1. ilmenite-type ZnGeO3: rigid-ion Morse (force field) average volume per atom 9.7 Å3/atom
2. SrV2PdS8 (strontium vanadium palladium sulfide) (space group P-3): r2SCAN average volume per atom 21.8 Å3/atom
3. Pd2CoAu (space group P4/mmm): PET-OMat-S (machine-learned potential) average volume per atom 14.9 Å3/atom
4. rutile GeO2: optB88-vdW average volume per atom 9.8 Å3/atom [lab value: volume 9.26 Å³/atom (diffraction)]
5. ScZr3 (space group P4/mmm): HSE12 average volume per atom 23.9 Å3/atom
6. ordered Hg0.5Cd0.5Te (space group Cm): PET-OMat-S+D3(BJ) (machine-learned potential) average volume per atom 35.0 Å3/atom
7. Sr2TlInCl6 (strontium thallium indium chloride) (space group R3): PBEsol average volume per atom 32.7 Å3/atom
8. intermetallic Ba4Cu (space group Pm-3m): r2SCAN+D3(BJ)-ATM average volume per atom 54.3 Å3/atom
9. Cu2HgSnSe3Te (space group Cm), -1.5% biaxial strain in the (010) plane: r2SCAN+D3(BJ)-ATM average volume per atom 25.3 Å3/atom
10. SrCa2Mg6N6 (strontium calcium magnesium nitride) (space group P-31m): PBEsol average volume per atom 13.5 Å3/atom
11. YPdAs (yttrium palladium arsenide) (space group P63mc): HSE06 average volume per atom 19.8 Å3/atom
12. BeCd3Te3S (space group Cm): PBEsol average volume per atom 28.1 Å3/atom
13. Cu2SnS3 (copper tin sulfide) (space group Imm2), -1% biaxial strain in the (001) plane: MACE-MPA-0 (machine-learned potential) average volume per atom 20.2 Å3/atom [lab value: unstrained Cu2SnS3 (Cc): volume 20.06 Å³/atom (293 K, diffraction)]
14. rock-salt SnSe (space group Fm-3m): vdW-DF average volume per atom 30.6 Å3/atom [lab value: volume 27.27 Å³/atom (diffraction)]
15. Cu2MnGeSe3Te (space group Cm): PET-OMat-S (machine-learned potential) average volume per atom 24.1 Å3/atom
16. ordered Sn0.5Ge0.25Si0.25O2 (space group C2/m): r2SCAN+rVV10 average volume per atom 10.2 Å3/atom